First-principles data

* tetragonal As2Ca2Mg2O in I4/mmm, (0 0 1) surface plane: DFT-r2SCAN E_vac − E_VBM 3.3 eV
* stannite copper zinc germanium sulfide: Boltzmann equation in the hybrid HSE06 proportion of lattice thermal conductivity due to interband phonon tunnelling at room temperature (Boltzmann transport, HSE06) 1.98 %, ratio of κL along the most conductive direction to that along the least conductive at room temperature (Boltzmann transport, HSE06) 1.14, HSE06-BTE phonon thermal conductivity at room temperature, minimised over all directions 7.40 W/mK, HSE06 mean relative line width of the phonon modes at room temperature from the Peierls-Boltzmann equation 2.93 %, average lattice thermal conductivity at room temperature (HSE06) 8.08 W/mK
* rhombohedral Ho-Pt compound Ho3Pt4 in R-3: DFT-r2SCAN crystal density 15.13 g/cm^3, energy above the convex hull of competing phases -9 meV atom⁻¹, Fermi-level density of states 0.33 per eV per atom
* tetragonal lithium barium lead oxide (Li2BaPbO4) in I-42m: DFT-r2SCAN volume 15 A^3/atom
* MgIrBr6 in C2: DFT-HSE06 calculated smallest valence-to-conduction band separation at the same k-point 0.45 eV
* rhombohedral scandium nitride (Sc8N5) in R-3m: DFT-r2SCAN volume 15 A^3/atom
* cubic Laves phase YCo2 in Fd-3m, (331) surface: DFT-r2SCAN surface energy 1.5 J/m²
* CsCl-type CoTi, no spin: DFT-r2SCAN modulus of rigidity (G) 27.4 GPa, tensile modulus 78.6 GPa; vs experimental value: CoTi (Pm-3m): shear modulus 54 GPa, Young's modulus 143 GPa
* monoclinic calcium diantimonide in C2/m: r2SCAN+rVV10, from the optical spectrum intraband plasma frequency 4.45 eV
* orthorhombic actinium indium sulfide (Ac3InS6) in Cmc21: r2SCAN+rVV10 phonon thermal conductivity κph in the direction where it is highest, from the Boltzmann equation with r2SCAN at room temperature 4.19 W/mK
* tetragonal Ti-Mo compound TiMo7 in P4/mmm, (3 1 2) surface plane: DFT-r2SCAN E_vac − EF 4.0 eV
* Heusler Co2NbAl in Fm-3m, (211) surface: DFT-r2SCAN surface energy 3.0 J/m²